ordered InP0.75As0.125Sb0.125 (#8), sheared by +1.12% between the [001] and [010] axes
functional: DFT (PBE)
mean distance to the nearest neighbour: 2.600 Å
shortest distance from In to its first shell of neighbours: 2.551 Å
longest distance from In to its first shell of neighbours: 2.814 Å

cubic perovskite lead(II) zirconate
functional: TPSS
shear modulus (Hill average): 82.10 GPa
Young's modulus (Hill average): 211.3 GPa
elastic constant C11: 322.0 GPa
elastic constant C12: 87.06 GPa
elastic constant C44: 64.39 GPa
experimental value: C11 = 180 GPa (cubic perovskite, single crystal, paraelectric phase, just above Tc, slightly clamped, Brillouin light scattering), C44 = 71.3 GPa (cubic perovskite, single crystal, paraelectric phase, about 151 K above the antiferroelectric transition, Brillouin light scattering)

Al1 Co1 Ru1 Ta1 (#99), biaxially strained by +1.5% in the (001) plane
functional: DFT (PBEsol)
remark: without LO-TO splitting
highest zone-center phonon frequency: 376 cm⁻¹

Al2 Ir1 (#225)
functional: r2SCAN meta-GGA
theoretical band gap: 0.00 eV

manganese disulphide (#58)
functional: SevenNet-l3i5 (machine-learned potential)
volume: 14.2 Å³ per atom
experimental value: MnS2 (Pa-3): volume = 18.76 Å³/atom (diffraction)

Al2 Li1 Pd1 (#225), at p = 5 GPa
functional: rev-vdW-DF2
elastic constant C44: 108.9 GPa
Poisson's ratio (Hill average): 0.289
longitudinal speed of sound in a polycrystal: 6.455 km/s
transverse speed of sound in a polycrystal: 3.519 km/s
elastic Debye temperature: 490.9 K

Ge2 Mg1 Y2 (#127)
functional: LAK
remark: doubtful: it includes the strain energy of another functional's geometry
formation energy: -0.77 eV per atom

Al1 Ge2 La2 Pt1 (#44)
functional: DFT (PBE)
density: 7.563 g/cm³
mean distance to the nearest neighbour: 2.752 Å
lattice constant a: 4.255 Å
lattice constant b: 4.367 Å
lattice constant c: 15.25 Å
mean distance from the Ge site to its 3 nearest neighbours: 2.516 Å

Br3 Cs1 Cu2 (#63)
functional: revTPSS
remark: doubtful: it includes the strain energy of another functional's geometry
formation energy: -0.80 eV per atom

indium orthovanadate (#141)
functional: PBE0
theoretical band gap: 4.93 eV

rock-salt sodium fluoride (#225), biaxially strained by +0.75% in the (111) plane
functional: DFT-LDA
energy relative to the unstrained cell: 0.379 meV/atom
mean in-plane stress, positive in tension: 0.709 GPa

Cs2AgAlF6 (Fm-3m)
functional: DFT (PBEsol)
remark: without LO-TO splitting
highest zone-center phonon frequency: 524 cm⁻¹